formula	space group	case	method	result	measured
w-indium nitride	-	biaxial ε_∥ = +3.6%, (0001) plane	DFT (PBEsol)	strain normal to the (0001) plane -3.021 %	-
BaMg2Sb2	P-3m1	-	DFT (LDA)	volume 30.9 Å³/atom	volume = 31.92 Å³/atom (diffraction)
Hf2Ni2SnGe	P-4m2	-	DFT (PBEsol)	theoretical band gap 0.46 eV	-
rock-salt ScBi	Fm-3m	-	DFT (PBEsol)	volume 26.2 Å³/atom	-